Calculated properties

With HSE06 hybrid DFT, we obtain for a Cd dopant on an In site (Cd_In) (site 1 of 2) in ordered In0.5Al0.5P [#39] (1/8 substitution) a calculated widest gap near the Fermi level of 1.960 eV and a calculated gap between filled and empty levels of 0.000 eV. In experiments on In0.5Al0.5P (zincblende random alloy, F-43m), the smallest direct gap is 2.6 eV (film, low-temperature optical absorption).
With r2SCAN meta-GGA, we obtain for Ba2In2O5 [#15] a calculated widest gap near the Fermi level of 1.318 eV and a calculated gap between filled and empty levels of 1.318 eV. Measurements on Ba2In2O5 (Ima2) find an optical gap of 2.94 eV (at an unstated temperature, by diffuse reflectance spectroscopy, on a polycrystal).
With DD-r2SCANH, we obtain for a Hg dopant on a Ga site (Hg_Ga) (site 2 of 3) in ordered In0.625Ga0.375Se0.625S0.375 [#156] (x_Hg = 11.1%) a calculated widest gap near the Fermi level of 0.828 eV, a calculated gap between filled and empty levels of 0.185 eV and a largest spin moment on one atom of 0.083 μB.
With PBE0, we obtain for Mg2PdO4 [Imma] a calculated widest gap near the Fermi level of 3.218 eV and a calculated gap between filled and empty levels of 3.218 eV.
Calculations on a Cl dopant on a S site (Cl_S) (site 2 of 2) in Na3BS3 [#15] (1/12 substitution) with DD-r2SCANH yield a calculated widest gap near the Fermi level of 3.136 eV, a calculated gap between filled and empty levels of 3.136 eV, a net spin moment of the cell of 1 μB and a largest spin moment on one atom of 0.303 μB.
Calculations on a Br dopant on a Cl site (Br_Cl) (site 2 of 3) in Hg3HfS2Cl6 [#14] (1/24 substitution) with HSE06 hybrid DFT yield a calculated widest gap near the Fermi level of 4.073 eV and a calculated gap between filled and empty levels of 4.073 eV.
Calculations on Y2Sc3In2N7 [#107] with HSE06 hybrid DFT yield a calculated widest gap near the Fermi level of 1.234 eV and a calculated gap between filled and empty levels of 1.234 eV.
With PBE0, we obtain for neutral F at an interstitial site (F_i) in Ga3Al2BAs6 [#156] (48-atom host supercell) (remark: doubtful: a missing or small moment may come from starting with too little spin, or none) a calculated widest gap near the Fermi level of 0.248 eV, a calculated gap between filled and empty levels of 0.000 eV, a net spin moment of the cell of 0.000 μB and a largest spin moment on one atom of 0.000 μB.
With DD-PBE0, we obtain for Ga4Al2AsSb5 [#1] a calculated widest gap near the Fermi level of 0.832 eV and a calculated gap between filled and empty levels of 0.832 eV.
With DFT (PBEsol), we obtain for a Cu dopant on a Mg site (Cu_Mg) in MgZn2O3 [#20] (1/8 substitution) (remark: doubtful) a calculated widest gap near the Fermi level of 0.505 eV. When MgZn2O3 (alloy, P63mc) is measured, the band gap is 3.99 eV (film, optical transmission).
With HSE06 hybrid DFT, we obtain for ordered In0.5Ga0.5BP2 [#38] a calculated widest gap near the Fermi level of 0.816 eV and a calculated gap between filled and empty levels of 0.816 eV.
Calculations on an Al dopant on a Ga site (Al_Ga) (site 4 of 6) in ordered GaP0.5Sb0.5 [#1] (1/12 substitution) with HSE06 hybrid DFT yield a calculated widest gap near the Fermi level of 0.857 eV and a calculated gap between filled and empty levels of 0.857 eV.
With evGW0@r2SCAN, we obtain for Cs2TiF4Cl2 [#12] a calculated widest gap near the Fermi level of 8.206 eV and a calculated gap between filled and empty levels of 8.206 eV.
Calculations on In2GaAl3Sb6 [#25] with HSE06 hybrid DFT yield a calculated widest gap near the Fermi level of 1.076 eV and a calculated gap between filled and empty levels of 1.076 eV.
With HSE06 hybrid DFT, we obtain for a neutral N vacancy (next to 4 Al and 2 Sc) in Sc3InAl2N6 [P2/m] (24-atom cell) a calculated widest gap near the Fermi level of 0.666 eV and a calculated gap between filled and empty levels of 0.000 eV.
With DFT (PBEsol), we obtain for a Hf dopant on an Y site (Hf_Y) in a sheet of Y2CI2 (1/14 substitution) a calculated widest gap near the Fermi level of 0.352 eV and a calculated gap between filled and empty levels of 0.000 eV.
With DD-r2SCANH, we obtain for a Rh dopant on a Nb site (Rh_Nb) in tetragonal LaNbO4 (1/8 substitution) (remark: doubtful) a calculated widest gap near the Fermi level of 3.520 eV. Experiment gives undoped LaNbO4 (monoclinic fergusonite, C2/c) a band gap of 4.35 eV (powder, UV-vis diffuse reflectance).
With HSE06 hybrid DFT, we obtain for a neutral Mg antisite on the Sc site (Mg_Sc) (site 1 of 2) in MgSc2MoO6 [#146] (40-atom host supercell) a calculated widest gap near the Fermi level of 2.325 eV, a calculated gap between filled and empty levels of 0.000 eV, a net spin moment of the cell of 7 μB and a largest spin moment on one atom of 1.244 μB.
With DFT-LDA, we obtain for Re substituting for Mg (4-fold site) in Mg2SiO4 [Cmc21] (1 in 12) a calculated widest gap near the Fermi level of 2.070 eV and a calculated gap between filled and empty levels of 0.101 eV. Experiment gives undoped Mg2SiO4 (forsterite, Pnma) an optical gap of 7.5 eV (single crystal, onset of absorption, possibly excitonic, band gap may be higher, optical transmission).
With AM05, we obtain for In4AlP2As3 [P1] a calculated widest gap near the Fermi level of 0.341 eV and a calculated gap between filled and empty levels of 0.341 eV.
With r2SCANh, we obtain for a neutral Ba-site vacancy (V_Ba) (11-fold site) in Ba2SiS4 [#11] (28-atom host supercell) (remark: doubtful: the run may have ended in a false, metastable or unconverged electronic or spin state) a calculated widest gap near the Fermi level of 3.743 eV and a calculated gap between filled and empty levels of 0.000 eV.
Calculations on a neutral Br-site vacancy (V_Br) (site 1 of 2) in Cs2NbSBr5 [#107] (36-atom host supercell) with r2SCAN+D3(BJ)-ATM yield a calculated widest gap near the Fermi level of 1.619 eV and a calculated gap between filled and empty levels of 0.000 eV.
With r2SCAN meta-GGA, we obtain for double perovskite Ca2FeSbO6 (remark: not the ground state) a calculated widest gap near the Fermi level of 1.517 eV and a calculated gap between filled and empty levels of 1.517 eV.
Calculations on Sc substituting for Hf in Sr2HfSnO6 [P21/c] (1 in 4) with HSE06 hybrid DFT yield a calculated widest gap near the Fermi level of 5.579 eV, a calculated gap between filled and empty levels of 0.000 eV, a net spin moment of the cell of 1 μB and a largest spin moment on one atom of 0.121 μB.
Calculations on ordered MgHf0.5Ti0.5N2 [#10] with r2SCAN+rVV10 yield a calculated widest gap near the Fermi level of 0.900 eV and a calculated gap between filled and empty levels of 0.900 eV.
Calculations on a neutral Hg antisite on the Te site (Hg_Te) (next to 1 Cd, 1 Hg and 2 Zn) in ordered Cd0.5Hg0.25Zn0.25Te [#6] (32-atom host supercell) with HSE06 hybrid DFT yield a calculated widest gap near the Fermi level of 1.121 eV and a calculated gap between filled and empty levels of 1.121 eV.
With r2SCAN meta-GGA, we obtain for a S dopant on an O site (S_O) (site 2 of 3) in BiAlB2O6 [#5] (1/24 substitution) a calculated widest gap near the Fermi level of 4.087 eV and a calculated gap between filled and empty levels of 4.087 eV.
Calculations on an Al dopant on a Ga site (Al_Ga) (next to 4 Sb) in ordered GaAs0.5Sb0.5 [#156] (1/16 substitution) with r2SCAN50 yield a calculated widest gap near the Fermi level of 2.194 eV and a calculated gap between filled and empty levels of 2.194 eV. When undoped GaAs0.5Sb0.5 (alloy, F-43m) is measured, the band gap is 0.81 eV.
Calculations on Zn4In4PO9 [#8] (dopants on nearby sites) with HISS yield a calculated widest gap near the Fermi level of 1.397 eV and a calculated gap between filled and empty levels of 1.397 eV.
With DFT (PBEsol), we obtain for an Ir dopant on a vanadium site (Ir_V) in scheelite-type LuVO4 (1/4 substitution) (remark: doubtful) a calculated widest gap near the Fermi level of 0.628 eV. When undoped LuVO4 (I41/amd) is measured, the band gap is 3.79 eV (normal-incidence reflectance maximum).
Calculations on a Si dopant on an Al site (Si_Al) in Al6Ge5 [#167] (1/24 substitution) with DFT (PBEsol) yield a calculated widest gap near the Fermi level of 0.203 eV and a calculated gap between filled and empty levels of 0.000 eV.
With EV93, we obtain for neutral Li at an interstitial site (Li_i) in Y3CuSiSe7 [#173] (24-atom host supercell) (remark: doubtful: the moment doesn't fit the electron count, so bands are partly filled on this k-mesh) a calculated widest gap near the Fermi level of 1.588 eV and a calculated gap between filled and empty levels of 0.000 eV.